DFT results

| formula | symmetry | case | observed | method | remark | incompressibility [GPa] |
|---|---|---|---|---|---|---|
| TiO2 | Pbcn | on the lattice of GeO2 | unstrained TiO2 (Pbcn): bulk modulus = 206 GPa (quasi-hydrostatic compression in a laser-heated diamond anvil cell) | DFT-PBEsol | - | 312 |
| ScInN2 | P-4m2 | - | - | DFT-PBE | - | 130 |
| Sc2 Se2 Te1 | R-3m, no. 166 | - | - | rVV10 | - | 35 |
| cuprite Cu2O | - | - | bulk modulus = 114.4 GPa (cubic cuprite-type) | DFT (LDA) | doubtful | 166 |
| Al2 Co1 Cu1 | R3m, no. 160 | - | - | EAM (force field) | doubtful: it relaxed to a cell whose proportions differ from the given one's by over 8% | 88 |
| Heusler Ru2FeSn | - | - | - | DFT-PBE | - | 194 |
| CsCl-type IrAl | - | - | - | DFT-PBE | - | 230 |
| Ge1 Ni2 Si1 | Pmm2, no. 25 | - | - | MACE-MPA-0 (machine-learned potential) | doubtful | 158 |
| alpha-Sn | Fd-3m, no. 227 | - | bulk modulus = 43 GPa (diamond cubic (alpha)) | DFT (LDA) | - | 45 |
| YGa3N4 | Pm-3m | - | - | DFT (LDA) | - | 195 |
| Ge3 Pb1 | P63mc, no. 186 | - | - | PET-OMat-S (machine-learned potential) | - | 44 |
| Al4 As3 P1 | Pmm2, no. 25 | - | - | MACE-MPA-0 (machine-learned potential) | - | 88 |